CoFe<sub>6</sub>Mn (space group #139), neutral V<sub>Co</sub>, 32-site supercell, all Δμ = 0 relative to the elemental phases
functional: SevenNet-l3i5 (machine-learned potential)
remark: doubtful: it relaxed to a cell whose proportions differ from the given one's by over 8%
energy of formation: 1.71 eV

Rh<sub>6</sub>VZr (space group #123), W<sub>V</sub>, substituted fraction x = 1/4
functional: BEEF-vdW
remark: doubtful: it includes the strain energy of another functional's geometry
ΔE<sub>sub</sub>: 0.29 eV

CdGa<sub>4</sub>P<sub>4</sub>S (space group #8)
functional: DFT (r2SCAN)
mean atomic volume: 21.1 Å3/atom

AuCs<sub>2</sub>O<sub>4</sub>Pd(010) (space group #38), 13.0 Å thick
functional: DFT-PBEsol
density of states within about 0.2 eV of the Fermi energy: 0.726 states/eV per atom

Mo<sub>6</sub>Ta<sub>5</sub>Zr (space group #12), neutral V<sub>Mo</sub> (14-fold site), periodic cell with 24 atoms
functional: r2SCAN+SOC
density of states within about 0.4 eV of the Fermi energy: 0.937 states/eV per atom

Ga<sub>3</sub>V (space group #139), Hg<sub>Ga</sub> (site 2 of 2), substituted fraction x = 1/27
functional: DFT (LDA)
density of states within about 0.4 eV of the Fermi energy: 0.368 states/eV per atom

alpha-TiCl3 (space group R-3)
functional: rev-vdW-DF2
mean atomic volume: 22.3 Å3/atom
experiment: volume 24.04 Å³/atom (diffraction)

Al<sub>4</sub>As<sub>3</sub>InP<sub>2</sub> (space group #119), Cd<sub>In</sub>, substituted fraction x = 1/5
functional: DFT-PBEsol
remark: doubtful
total magnetization of the cell: 0.371 μ_B
maximum site-projected spin moment: 0.024 μ_B

MgPt<sub>4</sub>Sc<sub>5</sub>(110) (space group #123), 9.4 Å thick
functional: DFT-PBEsol
remark: doubtful
density of states within about 0.2 eV of the Fermi energy: 0.784 states/eV per atom

Mg<sub>3</sub>Rh<sub>4</sub>W(100) (space group #139), 8.7 Å thick
functional: DFT-PBEsol
WF: 4.41 eV

AsBaLa (space group #69)
functional: DFT (r2SCAN)
crystal density: 5.784 g/cm^3
average nearest-neighbor distance: 3.292 Å
mean nearest-neighbour (NN) distance of arsenic for a coordination number of 9: 3.390 Å

HfNTi (space group #156), C<sub>N</sub>, substituted fraction x = 1/9
functional: MACE-MPA-0 (machine-learned potential)
ΔE<sub>sub</sub>: 1.85 eV

AlGeSc (space group #139)
functional: WC
computed band gap: 0.00 eV

CGe<sub>2</sub> (space group #119)
functional: hybrid DFT (HSE06)
remark: doubtful: it includes the strain energy of another functional's geometry
E<sub>f</sub>: 0.56 eV/atom

Al<sub>3</sub>LaPd<sub>2</sub> (space group #191)
functional: DFT-PBEsol
density of states within about 0.4 eV of the Fermi energy: 0.489 states/eV per atom

SnBr2 (space group P63/m), (10-11) surface, 8.1 Å film
functional: DFT (LDA)
E<sub>vac</sub> − E<sub>CBM</sub>: 3.72 eV

Al<sub>3</sub>Ga<sub>2</sub>N<sub>5</sub> (space group #139), Zn<sub>Al</sub> (site 1 of 2), substituted fraction x = 1/15
functional: DFT (r2SCAN)
unit-cell parameter a: 2.918 Å
unit cell dimension c: 20.63 Å
average distance from the dopant site to its 6 nearest neighbors: 2.138 Å
ΔV/V (per-atom volumes): 0.763 %

Hf2CoNi3Si4 (space group P-4m2), Bi substituting for Si (next to 2 Co, 2 Ni and 1 Si), 25% Bi
functional: DFT-PBEsol
density of states within about 0.4 eV of the Fermi energy: 0.668 states/eV per atom
spin polarization near E<sub>F</sub>: -0.53 %
total magnetization of the cell: 0.297 μ_B
maximum site-projected spin moment: 0.228 μ_B

Cd<sub>2</sub>CsP<sub>2</sub>Rb(11-20) (space group #164), 11.0 Å thick
functional: DFT-PBEsol
E<sub>vac</sub> − E<sub>CBM</sub>: 2.83 eV

magnesium orthosilicate (space group #164), Zn<sub>Mg</sub> (site 2 of 2), substituted fraction x = 1/12
functional: hybrid DFT (HSE06)
computed largest energy gap near the Fermi level: 6.180 eV
computed energy of the lowest unoccupied state relative to the highest occupied state: 6.180 eV
experiment: undoped Mg2SiO4 (forsterite, Pnma): band gap 7.8 eV

IrLi<sub>2</sub>Si<sub>3</sub>(10-10) (space group #194), 12.9 Å thick
functional: DFT-PBEsol
surface energy: 1.06 J/m^2

NiAs-type TiSe (space group P63/mmc), Sn substituting for Ti, 1 in 18
functional: DFT-PBEsol
ΔE<sub>sub</sub>: 4.00 eV

LiHFeAsO5 (space group P-1), P substituting for O (site 4 of 5), 1 in 20
functional: DFT-PBEsol
remark: not the ground state; doubtful: the cell isn't fully relaxed
total magnetization of the cell: 17 μ_B
maximum site-projected spin moment: 3.918 μ_B

Cd3Hg2S2Te3 (space group R3m)
functional: DFT-PBEsol
lowest optical-branch frequency at the BZ center (negative for an imaginary mode): 16.35 cm-1